First-principles data

HfSn3S7Se (space group Pm, #6) / SevenNet-0+D3(BJ) (machine-learned potential) / bulk modulus: 32 GPa
4H-SiC (space group P6_3mc, #186), pressure: 2.5 GPa / GW (G₀W₀@PBEsol) / theoretical electronic band gap: 3.14 eV [experiment: SiC (4H, P63mc) at ambient pressure: band gap 3.23 eV (300 K)]
hexagonal InGaO3 (space group P63/mmc), -1.5% uniaxial strain along [0001] / DFT-PBE / hole conductivity effective mass (directional harmonic mean): 1.549 m₀ / E_strain: 1.538 meV atom⁻¹ / applied uniaxial stress (σ > 0 for tension): -2.695 GPa
GaBiO4 (space group P3121) / DFT-PBE (remark: doubtful) / mean high-frequency relative permittivity: 5.054 / mean long-wavelength refractive index: 2.248
anatase TiO2 (space group I41/amd), at 9 GPa / PET-OMAD-S (machine-learned potential) / mean atomic volume: 10.8 Å^3/atom [experiment: TiO2 (I41/amd) at ambient pressure: volume 11.36 Å³/atom (diffraction)]
Sc3YAl2N6 (space group C2/m, #12) / DFT-r2SCAN / CBM effective mass: 0.29 m₀
tetragonal SrSnO3 (space group I4/mcm) / DFT-r2SCAN / mean atomic volume: 13.3 Å^3/atom [experiment: SrSnO3 (Pnma): volume 13.13 Å³/atom (diffraction)]
PbCdSSe (space group R3m, #160) / PBEsol0 / theoretical lowest direct band-gap energy E_dir: 2.567 eV
KNaH2Te2 (space group Pm), +3.6% uniaxial strain along [010], other dimensions held / DFT-PBE / hole conductivity effective mass (directional harmonic mean): 0.671 m₀ / E_strain: 0.539 meV atom⁻¹ / applied uniaxial stress (σ > 0 for tension): 0.232 GPa
c-HfO2 / DFT-PBE / mean atomic volume: 11.0 Å^3/atom [experiment: volume 11.15 Å³/atom (diffraction)]
Ga4TeSeS2 (space group P3m1) / rVV10 / mean atomic volume: 25.4 Å^3/atom
CdS (space group P-6m2) / PBE+D3(BJ) / mass per unit volume: 5.838 g/cc / average distance from each atom to its closest neighbor: 2.747 angstrom / a-axis length: 3.726 angstrom / c lattice constant: 3.418 angstrom / closest interatomic contact involving cadmium: 2.747 angstrom [experiment: CdS (hexagonal, P63mc): density 4.82 g/cm³ (298 K)]